Simulation summary

zinc-blende AlAs (space group F-43m) / GW (G₀W₀@PBE) / calculated band gap 2.06 eV; vs measured: band gap 2.15 eV (zincblende, 300 K, indirect)
gallium(II) sulfide (space group P6<sub>3</sub>/mmc) / vdW-DF-cx / volume 18.4 Å³/atom
ZrNi3GeSi3 (space group Pm) / revPBE / density of states within about 0.2 eV of the Fermi level 0.383 states/eV per atom
anatase titanium dioxide, -3% biaxial strain in the (100) plane / GGA-PBEsol / calculated smallest direct gap 2.467 eV; vs measured: unstrained TiO2 (anatase, I41/amd): smallest direct gap 3.98 eV (experiment quoted from earlier work)
ZrN (space group P63/mmc) / GGA-PBEsol / density of states within about 0.2 eV of the Fermi level 0.369 states/eV per atom
Sr<sub>2</sub>SO<sub>5</sub> (space group C2/m) / GGA-PBEsol (remark: doubtful) / hole mass (harmonic mean over directions) 2.178 m_e
PdCd (space group P-6m2), on the lattice of AgCd / GGA-PBE / elastic Debye temperature 186.0 K
ilmenite-type MnGeO3 (space group R-3), at 15 GPa / r²SCAN / hole mass (harmonic mean over directions) 2.600 m_e / largest spin moment on one atom 4.474 μB; vs measured: MnGeO3 (R-3): ordered moment 4.6 μB (for Mn, at 4.2 K, by neutron diffraction, on a powder)
Mo<sub>2</sub>Ti<sub>2</sub>Ge<sub>3</sub>Si<sub>5</sub> (space group Amm2) / GGA-PBEsol / energy of formation -0.44 eV/atom
Sc2TiBiO6 (space group R3, No. 146) / GGA-PBEsol / net moment 0.10 μB/atom
1T-tin disulfide, +2% uniaxial strain along [1-100] / PBE+D3(BJ) / calculated band gap 1.09 eV; vs measured: unstrained SnS2 (hexagonal, P-3m1): band gap 2.3 eV
Tl<sub>3</sub>Br<sub>2</sub>I (space group P-6m2) / GGA-PBEsol (remark: without LO-TO splitting) / top optical phonon 109 cm-1